r2SCAN meta-GGA gives Zn2CdTe3 [No. 36] an atomic volume of 30.7 Å3/atom.
PET-OMat-S (machine-learned potential) predicts that Pd5Ge [No. 12] has an atomic volume of 15.3 Å3/atom.
HSEsol predicts that PbSn4GeSi2 [No. 8] (-1.5% isotropic strain within the (001) plane) has an atomic volume of 28.4 Å3/atom.
r2SCAN+rVV10 predicts that Al2LaSi2 [No. 164] (+1% isotropic strain within the (0001) plane) has an atomic volume of 21.9 Å3/atom.
TPSS gives CsN3 [No. 166] an atomic volume of 29.0 Å3/atom.
PET-OMat-S+D3(BJ) (machine-learned potential) predicts that Sn3S2Se4 [No. 8] (+1.5% isotropic strain within the (001) plane) has an atomic volume of 25.2 Å3/atom.
r2SCAN+D3(BJ) gives InSbSeTe2 [No. 12] an atomic volume of 30.5 Å3/atom.
r2SCAN meta-GGA gives NaCaLaH6 [P3] an atomic volume of 12.7 Å3/atom.
PET-OMat-S (machine-learned potential) predicts that K2FeGeTe4 [I-42m] has an atomic volume of 34.0 Å3/atom.
DFT (PBEsol) gives Pt3Ba2 [No. 164] an atomic volume of 33.1 Å3/atom.
PET-OMAD-S (machine-learned potential) predicts that Pt3Ru [No. 47] has an atomic volume of 14.6 Å3/atom.
r2SCAN meta-GGA predicts that Pt3Mg2Ca [No. 123] has an atomic volume of 16.9 Å3/atom.
r2SCAN+D4+SOC predicts that alpha-As2Te3 has an atomic volume of 29.5 Å3/atom. Measurements on As2Te3 (C2/m) find a volume of 28.35 Å³/atom (300 K, diffraction).
DFT (PBEsol) predicts that Zn3SSe2 [No. 119] (+0.8% isotropic strain within the (001) plane) has an atomic volume of 21.3 Å3/atom.
CHGNet 0.3.0 (machine-learned potential) gives rhombohedral Al4C3 [R-3m] (-1.5% uniaxial strain along [1-100]) an atomic volume of 11.6 Å3/atom. In the lab, unstrained Al4C3 (R-3m) shows a volume of 11.42 Å³/atom (diffraction).
HISS predicts that Ga2Mn2YC [No. 123] (-1% uniaxial strain parallel to [100]) has an atomic volume of 15.5 Å3/atom.